Crystal & Symmetry & System & Functional & Remark & Result & measured \\
\hline
Al$_2$SSe$_2$ & I4$_1$md & at the lattice parameters of Ga$_2$SSe$_2$ & r2SCAN0 & - & calculated direct gap E$_g$,dir 4.553 eV & - \\
GaAl2P3 & I-4m2 & - & DD-r2SCANH & - & calculated direct gap E$_g$,dir 2.738 eV & - \\
Na2CaSnSTe3 & Cm & - & PET-OMat-S (machine-learned potential) & without LO-TO splitting & highest Γ-point phonon frequency 295 cm⁻¹ & - \\
MoZnSrBaO$_6$ & F$\bar{4}$3m & - & DFT (PBEsol) & - & formation energy -2.46 eV atom⁻¹ & - \\
NiRu$_5$ & P$\bar{6}$m2 & under an applied pressure of 5 GPa & DFT (r2SCAN) & - & lowest zone-centre optic mode frequency (negative when imaginary) 83.73 cm⁻¹ & - \\
WZr$_4$ & I4/m & at the lattice parameters of Ti$_4$W & PET-OMat-S (machine-learned potential) & - & lowest zone-centre optic mode frequency (negative when imaginary) 129.1 cm⁻¹ & - \\
LaInOSe2 & P4/nmm & - & mTASK & - & calculated E$_g$ 1.52 eV & - \\
NiCrBaAs$_2$ & I$\bar{4}$m2 & +3.6% equibiaxial strain in (100), other strain components zero & DFT-LDA & - & total magnetic moment per atom 0.40 Bohr magnetons per atom & - \\
AlNi$_6$Zr & P4/mmm & - & hybrid DFT (HSE06) & - & DOS near E$_F$ (about ±0.2 eV) 0.458 states/eV per atom; VRH shear modulus G 81.35 GPa; Young's modulus E in the Hill approximation 213.6 GPa; stiffness matrix element C11 251.9 GPa; stiffness matrix element C12 167.1 GPa; stiffness matrix element C13 153.8 GPa & - \\
Ni$_4$W & R$\bar{3}$m & - & EAM (force field) & without LO-TO splitting & highest Γ-point phonon frequency 286 cm⁻¹ & - \\
ordered In$_2$As$_{0.5}$P$_{0.5}$Bi & I$\bar{4}$ & +0.75% biaxial strain parallel to (001) & AM05 & - & calculated E$_g$ 0.00 eV & - \\
Cu$_3$La$_4$Ge & Pmm2 & +0.8% biaxial strain parallel to (001) & DFT (r2SCAN) & - & DOS near E$_F$ (about ±0.2 eV) 1.064 states/eV per atom & - \\
hexagonal cadmium telluride & - & - & hybrid DFT (HSE06) & without LO-TO splitting & highest Γ-point phonon frequency 141 cm⁻¹ & CdTe (F-43m): highest zone-centre phonon 141 cm⁻¹ (Raman scattering) \\
IrRuTiMg & F$\bar{4}$3m & +2% equibiaxial strain in (111), other strain components zero & PET-MAD-S 1.6 (machine-learned potential) & - & strain energy E$_s$ 13.51 meV/atom; ⟨σ$_∥$⟩ (tension positive) 7.159 GPa & - \\
YBiF$_6$ & Fm$\bar{3}$m & - & DFT (r2SCAN) & - & calculated direct gap E$_g$,dir 6.043 eV & - \\
HfK$_2$Cl$_2$I$_4$ & C2/m & - & DFT (PBEsol) & - & formation energy -1.59 eV atom⁻¹ & - \\